First-principles data

We ran AM05 on CuGaBTe4 [I-4] and found that its elastic constant C33 is 52.35 GPa and its elastic constant C44 is 24.63 GPa. As measured, BN (hexagonal (h-BN), P63/mmc) has a smallest direct gap of 6.45 eV (film, doped, 300 K, photocurrent excitation spectroscopy). We ran HSE06 on w-BN ((0001)-plane biaxial strain: +2.4%) and found that its calculated direct band gap is 9.508 eV. When CoErSi [Pnma, no. 62] is calculated with PBE, the formation energy from the elements is -0.7 eV per atom. In experiments on Pb0.8Sn0.2S (alloy, Pnma), the band gap is 1.22 eV (295 K, diffuse reflectance). We ran PBEsol on Pb4SnS5 [I4/mmm] and found that its calculated bandgap energy is 0.0 eV.